## Al4CoFe3 (P4/mmm), under 2 GPa pressure
MACE-MPA-0 (machine-learned potential) results
volume: 11.5 Å3/atom

## Al3NiPd2Zr3 (P-62m), ε_[11-20] = +0.5%, uniaxial
DFT-r2SCAN results
volume: 17.1 Å3/atom

## BiAgSb2Te4 (Pmmm)
AM05 results
remark: doubtful
average DOS within approximately ±0.4 eV of the Fermi level: 0.484 states/eV per atom

## CdCaOS (P63mc), ε_[0001] = +1.5%, uniaxial
DFT-HSE06 results
volume: 19.9 Å3/atom

## PtLiBa (P4/nmm)
PET-MAD-S 1.6 (machine-learned potential) results
K_0: 37 GPa

## AuAgCe2Si2 (P3m1)
DFT-r2SCAN results
average DOS within approximately ±0.2 eV of the Fermi level: 1.206 states/eV per atom
spin polarisation in the vicinity of the Fermi level: 86.24 %
largest local spin magnetic moment μ_spin: 0.868 Bohr magnetons

## Zn4RuLu (F-43m)
MS2 results
volume: 14.6 Å3/atom

## Al5N3P2 (I4/mmm)
DFT-PBEsol results
computed VBM–CBM gap: 0.00 eV

## bcc Li
PET-OMat-S (machine-learned potential) results
isotropic shear modulus μ (Hill approximation): 3.77 GPa
VRH Young's modulus: 10.32 GPa
elastic stiffness c11: 13.96 GPa
elastic stiffness c12: 12.72 GPa
elastic stiffness c44: 9.79 GPa
polycrystalline Poisson's ratio ν (Hill average): 0.369
measured: shear modulus 4.24 GPa (bcc, 298 K), Young's modulus 10.7 GPa (298 K, Hill average of elastic constants measured by nanoindentation), C11 13.5 GPa (cubic, single crystal, 298 K, adiabatic), C12 11.4 GPa (bcc, 298 K), C44 8.89 GPa (bcc, single crystal, 298 K), Poisson's ratio 0.362

## InFe7CN (P4/nmm)
DFT-r2SCAN results
net magnetization: 1.66 Bohr magnetons per atom

## MoY2Sr3O9 (P-3m1)
revTPSS results
conduction-band effective mass: 0.77 m_0

## WHfSe4 (P-3m1)
optB88-vdW results
formation energy: -0.78 eV atom⁻¹

## Hf3TiRh4As4 (Pm)
PET-OMat-S (machine-learned potential) results
lowest q = 0 optical phonon frequency ν_opt (minus sign if imaginary): 80.64 cm-1

## Mg7S2Te5 (R3m)
DFT-r2SCAN results
volume: 30.3 Å3/atom

## Mg8SnSi3O16 (Pm)
DD-r2SCANH results
computed direct band gap: 7.237 eV
median energy of optical transitions: 15.81 eV

## ReMnNd2Ge2 (P-4m2)
DFT-PBEsol results
a-axis lattice constant: 4.025 Å
unit cell dimension c: 7.344 Å
ρ: 9.420 g cm⁻³
average nearest-neighbor distance: 2.687 Å

## Nb2Cu (P63/mmc), at 20 GPa
DFT-PBEsol results
volume: 14.2 Å3/atom

## SrSi4O9 (P-6c2)
rigid-ion Morse (force field) results
volume: 12.7 Å3/atom

## VPbO3 (P4/mmm)
DFT-PBEsol results
average DOS within approximately ±0.4 eV of the Fermi level: 0.400 states/eV per atom
isotropic shear modulus μ (Hill approximation): 95.77 GPa
VRH Young's modulus: 248.6 GPa
polycrystalline Poisson's ratio ν (Hill average): 0.298
v_L (polycrystal): 6.097 km/s
transverse sound velocity v_t of the polycrystalline aggregate: 3.272 km/s

## PtCo2SiGe (Amm2), under 6 GPa pressure
DFT-PBEsol results
a-axis lattice constant: 5.068 Å
cell length b: 3.403 Å
unit cell dimension c: 7.767 Å
ρ: 10.26 g cm⁻³
average nearest-neighbor distance: 2.344 Å

## Al2BiLaO6 (Imm2)
DFT-PBEsol results
volume: 10.8 Å3/atom

## Lu2AsTe (P-3m1)
PET-OMAD-S (machine-learned potential) results
K_0: 60 GPa

## HfTiZr2O2 (Pm), Pm order with 46% unlike pairs
DFT-r2SCAN results
average DOS within approximately ±0.4 eV of the Fermi level: 0.326 states/eV per atom

## MgLi2SiS4 (I-4), (001) in-plane biaxial strain of +2%, no out-of-plane cell relaxation
B1WC results
computed VBM–CBM gap: 4.50 eV